crystal & symmetry & case & functional & remark & highest phonon wavenumber at q = 0 (without LO–TO splitting) [cm^-1] & observed \\
\hline
NiPdZn₁₀ & No. 12 & - & PET-OMat-S (machine-learned potential) & without LO-TO splitting & 208 & - \\
YScAuAg & No. 216 & - & PET-OMat-S (machine-learned potential) & without LO-TO splitting & 171 & - \\
InAl2P2N & I-4m2 & - & DFT-PBEsol & without LO-TO splitting & 488 & - \\
K3AlP2 & Ibam & - & DFT-r2SCAN & without LO-TO splitting & 371 & - \\
Rh₆SnSb & No. 225 & - & DFT-PBEsol & without LO-TO splitting & 240 & - \\
BaPdZnIn & No. 160 & at the lattice parameters of BaAuZnIn & DFT-HSE06 & without LO-TO splitting & 159 & - \\
FrCsAt2 & P4/mmm & - & optB86b-vdW & without LO-TO splitting & 59 & - \\
KSrHgAs & No. 216 & - & DFT-PBEsol & without LO-TO splitting & 148 & - \\
ZrMo₃N₂ & No. 38 & - & SevenNet-0 (machine-learned potential) & without LO-TO splitting & 614 & - \\
Ir₂Cu₃Al₃ & No. 189 & - & SevenNet-l3i5 (machine-learned potential) & without LO-TO splitting & 428 & - \\
CdPdAu₆ & No. 139 & - & PET-OMat-S (machine-learned potential) & without LO-TO splitting & 146 & - \\
CdS & No. 59 & - & DFT-r2SCAN & without LO-TO splitting & 331 & CdS (F-43m): highest zone-centre phonon 246 cm⁻¹ (film, 4.1 nm, 100 K, in situ resonant Raman) \\
HfNbSi₂C₄ & No. 156 & - & MACE-MPA-0 (machine-learned potential) & without LO-TO splitting & 678 & - \\
MoNi6Zn & P4/mmm & - & DFT-HSE06 & without LO-TO splitting & 287 & - \\
MoRu₄Al₃ & No. 123 & - & DFT-HSE06 & without LO-TO splitting & 390 & - \\
chalcopyrite CuBS₂ & - & (100) biaxial strain, ε = +1.5% & DFT-r2SCAN & without LO-TO splitting & 640 & - \\